CoNiSi4 (R-3m) / DFT (PBE) / DOS within ~0.2 eV of EF: 0.177 states/eV per atom
PbSnO2 (Imma) / HSE06@PBE / theoretical minimum direct band gap: 2.460 eV
Ca2CuO2Cl2 (I4/mmm), (100) surface, 5.7 Å film / DFT (PBE) / WF: 4.59 eV
CoCu2 (Fm-3m), (111) surface, 6.4 Å film / DFT (PBEsol) (remark: doubtful: it includes the strain energy of another functional's geometry) / surface energy per unit area: 1.09 J m⁻²
PbSiGe2(11-20) slab (R3m), 8.3 Å thick / DFT (PBE) (remark: doubtful) / DOS within ~0.2 eV of EF: 0.231 states/eV per atom
MgCdZn2O4 (Cm), Cu substituting for Zn (site 2 of 2), 1 in 8 / DFT (PBEsol) / theoretical energy gap between occupied and unoccupied states: 0.000 eV
Ge2Si5C (I-4), Ge_Si⁰ (next to 1 C), 32-atom supercell, referenced to the pure elements / DFT (PBE) / energy of formation: 0.25 eV
Ru2Ir (Immm), (100) surface, 9.5 Å film / RPBE / WF: 4.05 eV
ordered Cs0.5K0.5Br(11-20) slab (R-3m), 5.0 Å thick / WC / E_vac − E_CBM: 1.53 eV
InGa2As3 (P3m1), neutral Ga-on-As antisite (site 3 of 6), 36-atom cell, from the pure elements / MACE-MPA-0+D3(BJ) (machine-learned potential) / energy of formation: 1.32 eV
Ga2AlSb3 (P3m1), (11-20) surface, 8.8 Å film / DFT (r2SCAN) / nearest-neighbor distance averaged over all atoms: 2.649 Å / film thickness measured between the outermost atomic centers: 7.156 Å / shortest interatomic distance: 2.632 Å
WTe2, In substituting for W in a sheet, 8.33% In / DFT (PBE) / theoretical max. energy gap near EF: 0.249 eV / theoretical energy gap between occupied and unoccupied states: 0.000 eV
ZrSiO4(110) slab (F-43m), 11.7 Å thick / HSE06@PBE / E_vac − E_CBM: 3.94 eV
Mo4SSe4Te3 (P3m1), In_Mo (site 1 of 4), on 1 of 12 sublattice sites / rev-vdW-DF2 / cell length a: 3.390 Å / c: 26.74 Å / mean dopant–neighbour distance over the 6 closest atoms: 2.856 Å / per-atom volume change ΔV/V0: 1.834 %
α-CuV2O6 (P-1), (100) surface, 6.7 Å film / r2SCAN+D3(BJ) (remark: doubtful) / maximum local spin moment: 0.622 μ_B
MgYTl (P-62m) / SCAN / DOS within ~0.4 eV of EF: 0.265 states/eV per atom
ordered W0.5Mo0.5Te2 (P21/m), Bi_W, on 1 of 4 sublattice sites / rVV10 / cell length a: 6.468 Å / b lattice parameter: 3.644 Å / c: 14.28 Å / mean dopant–neighbour distance over the 8 closest atoms: 3.108 Å / per-atom volume change ΔV/V0: 3.582 %
CdI2-type PtSe2, 2D form, 1-layer-thick film / DFT-LDA / E_vac − E_CBM: 4.66 eV
H2Zn4AsPO10 (P1) / DFT (r2SCAN) / electron effective mass: 0.40 m_e
MgSiO3(100) slab (C2/m), 5.2 Å thick / rigid-ion Morse (force field) / surface energy per unit area: 1.17 J m⁻²
GaAlO3, slab model of the (0001) surface, ca. 9 Å thick / HSE06@PBE / theoretical minimum direct band gap: 5.237 eV
Hf2Zr3Al (R32), Nb substituting for Hf, 1 in 8 / DFT (PBEsol) / DOS within ~0.4 eV of EF: 0.915 states/eV per atom
YNbO4(001) slab (P2/c), 7.9 Å thick / HSE06@PBE / theoretical minimum direct band gap: 5.706 eV [experimental value: bulk YNbO4 (monoclinic fergusonite, C2/c): band gap = 4.55 eV (powder, UV-vis diffuse reflectance)]
beta-BeO, V_Be⁰, 32-atom supercell / DFT (PBEsol) / total spin moment ms of the cell: 2 μ_B / maximum local spin moment: 0.335 μ_B